Comparing methods with experiment: lattice constant a

SrPd5 (P6/mmm)
- calculated, PBEsol: 5.36 Å
- calculated, LDA: 5.309 Å
- calculated, r2SCAN: 5.413 Å
- experiment: 5.41 Å (quoted from Pearson's handbooks)
- experiment: 5.383 Å (diffraction)
- experiment: 5.411 Å (diffraction)

HgF (I4/mmm)
- calculated, r2SCAN: 3.67 Å
- calculated, PBE: 3.895 Å
- calculated, PBEsol: 3.679 Å
- experiment: 3.66 Å (diffraction)

1T-GeI2
- calculated, PBE: 4.303 Å
- calculated, r2SCAN: 4.269 Å
- calculated, HSE06: 4.275 Å
- experiment: 4.249 Å (CdI2 type)
- experiment: 4.245 Å (CdI2 type)
- experiment: 4.251 Å (X-ray powder diffraction)

D03 Ni3Sn
- calculated, PBE: 5.937 Å
- calculated, r2SCAN: 5.869 Å
- calculated, PBEsol: 5.846 Å
- experiment: 5.98 Å (Fe3Al type (D0_3))

cubic DyH2
- calculated, PBEsol: 5.197 Å
- experiment: 5.205 Å (fluorite, 298 K)

Heusler Mn2VGa
- calculated, HSE06: 6.224 Å
- calculated, B3LYP: 6.245 Å
- calculated, PBEsol: 5.734 Å
- experiment: 5.905 Å (L21, 298 K)
- experiment: 5.895 Å (polycrystal, 295 K, neutron diffraction)
- experiment: 6.095 Å (diffraction)
- experiment: 5.914 Å (polycrystal, powder XRD)

K2NaAlH6 (Fm-3m)
- calculated, PBEsol: 8.01 Å
- experiment: 8.121 Å (cubic elpasolite, powder, synchrotron XRD)
- experiment: 8.118 Å (cubic elpasolite)

YZrSb (I4/mmm)
- calculated, r2SCAN: 4.276 Å
- experiment: 4.245 Å (powder X-ray diffraction)

beta-Po
- calculated, PBEsol: 4.763 Å
- experiment: 5.093 Å (β (A10))
- experiment: 5.09 Å (R-3m, above 348 K, hexagonal axes)

SrO2 (I4/mmm)
- calculated, LDA: 3.475 Å
- calculated, PBE0: 3.537 Å
- calculated, HSE06: 3.538 Å
- experiment: 3.56 Å (C11 type)

NdAlH6 (R-3m)
- calculated, PBEsol: 6.258 Å
- experiment: 6.385 Å (powder, diffraction refinement)

cubic NaTaO3 (Pm-3m)
- calculated, PBEsol: 3.949 Å
- calculated, LDA: 3.919 Å
- calculated, HSE06: 3.94 Å
- experiment: 3.89 Å (E2_1 (perovskite type), listed as cubic, diffraction)
- experiment: 3.88 Å (perovskite)